First-principles data

r²SCAN run on cubic Co (space group Fm-3m, cubic) finished: μ0M = 1.98 T, Fermi-level spin polarization = -59 %; vs measured: saturation magnetisation = 1.759 T (γ)
r²SCAN run on cubic Gd2 O7 V2 (space group Fd-3m, cubic) finished: μ0M = 0.82 T, Fermi-level spin polarization = 100 %
r²SCAN run on NiCoAsO6 (space group P-31c) finished: μ0M = 0.56 T, Fermi-level spin polarization = -100 %
r2SCAN+U run on pyrochlore Y2V2O7 finished: μ0M = 0.19 T
r2SCAN+rVV10 run on monoclinic Ag1 Ba4 Pd1 (space group C2/c, monoclinic) finished: μ0M = 0.017 T, Fermi-level spin polarization = 9 %
r²SCAN run on rhombohedral S2 Sc3 (space group R-3m, rhombohedral) finished: μ0M = 0.10 T, Fermi-level spin polarization = -41 %
r²SCAN run on BiMnO3 (space group Pnma) finished: μ0M = 0.79 T, Fermi-level spin polarization = 100 %; vs measured: BiMnO3 (monoclinic distorted perovskite, C2/c): saturation moment per atom = 0.72 μB (ceramic, 5 K, magnetometry)
r²SCAN run on orthorhombic O5 Sr2 Ti2 (space group Imma, orthorhombic) finished: μ0M = 0.095 T, Fermi-level spin polarization = 80 %
r2SCAN+U run on Cu2V6O15 (space group P-1) finished: μ0M = 0.087 T, Fermi-level spin polarization = 100 %
r2SCAN+rVV10 run on monoclinic Cu(ClO4)2·8H2O (space group P21/c, monoclinic) finished: μ0M = 0.035 T
r²SCAN run on triclinic Cu1 O6 V2 (space group P-1, triclinic) finished: μ0M = 0.11 T
r²SCAN run on Heusler Pd2MnGe finished: μ0M = 0.85 T, Fermi-level spin polarization = -6 %; vs measured: saturation moment per atom = 0.8 μB (L2_1, additional phase present)
r²SCAN run on rhombohedral Fe5 Ni1 O8 (space group R-3m, rhombohedral) finished: μ0M = 0.48 T, Fermi-level spin polarization = -100 %
r²SCAN run on rhombohedral Cr1 Mn3 O24 P6 (space group R3, rhombohedral) finished: μ0M = 0.087 T
r2SCAN+rVV10 run on monoclinic Ir1 S4 Sn1 (space group C2/m, monoclinic) finished: μ0M = 0.026 T, Fermi-level spin polarization = -2 %
r²SCAN run on tetragonal Cr1 O4 Sc1 (space group I41/amd, tetragonal) finished: μ0M = 0.17 T, Fermi-level spin polarization = 100 %
r2SCAN+rVV10 run on monoclinic Ag1 Mn1 Te4 (space group C2/m, monoclinic) finished: μ0M = 0.27 T, Fermi-level spin polarization = 28 %
r2SCAN+U run on monoclinic Ca1 Cr1 O8 P2 (space group C2/m, monoclinic) finished: μ0M = 0.17 T
r2SCAN+rVV10 run on triclinic Te5 Ti3 (space group P-1, triclinic) finished: μ0M = 0.061 T, Fermi-level spin polarization = 42 %
r²SCAN run on monoclinic Ag2 Mn3 O12 V3 (space group C2/c, monoclinic) finished: μ0M = 0.67 T
r2SCAN+rVV10 run on Cs2MnVS4 (space group Fddd) finished: μ0M = 0.19 T
r2SCAN+U+rVV10 run on orthorhombic Co1 Mn1 O4 (space group Pmc21, orthorhombic) finished: μ0M = 0.76 T
r²SCAN run on monoclinic Fe2 La3 O10 (space group C2/m, monoclinic) finished: μ0M = 0.43 T, Fermi-level spin polarization = -100 %
r²SCAN run on Heusler Co2MnSi finished: μ0M = 1.34 T, Fermi-level spin polarization = 100 %; vs measured: saturation magnetisation = 1.256 T (L21)